First-principles data

crystal, symmetry, system, experiment, theory, volume per atom [Å³/atom]
Cd2SSe, P3m1, -, -, PET-MAD-S 1.6 (machine-learned potential), 27
MoHf3N4, #166, pressure: 1.5 GPa, -, CHGNet 0.3.0 (machine-learned potential), 11
NbAs, I41md, -, volume = 17.39 Å³/atom (diffraction), r2SCAN, 18
tetragonal WSi2, -, -, volume = 13.48 Å³/atom (diffraction), LDA, 13
ScTa, P4/mmm, -, -, PBEsol, 19
InN, #216, biaxially strained by -2% in the (001) plane, unstrained InN (P63mc): volume = 15.39 Å³/atom (diffraction), GFN1-xTB (tight binding), 17
WCrN, P4/nmm, +2% uniaxial strain along [110], -, PBE, 11
Ge2SbInSe5, #156, -, -, rVV10, 26